Computed values

Compound	Symmetry	Case	experiment	Functional	Result
B1 zirconium nitride	-	-	shear modulus = 160 GPa, Young's modulus = 510 GPa (fcc), C11 = 471 GPa (295 K, neutron scattering), C12 = 88 GPa (rock salt)	PBEsol	density of states within about 0.2 eV of the Fermi level 0.329 states/eV per atom; mean Fermi velocity 10.30 10⁵ m/s; shear modulus (Hill average) 159.6 GPa; Young's modulus (Hill average) 400.0 GPa; elastic constant C11 589.2 GPa; elastic constant C12 110.4 GPa
orthorhombic ordered Ge0.25Si0.75O2	No. 71	+3% shear strain between [010] and [001]	-	AM05	electron effective mass 0.40 electron masses
trigonal MoSTe	No. 164	-1.5% biaxial strain in the (0001) plane	-	GW (G0W0 from LDA)	calculated smallest direct gap 1.624 eV
SrPbZr2O6	P4/mmm	-	-	r2SCAN+rVV10	volume 14.2 Å³ per atom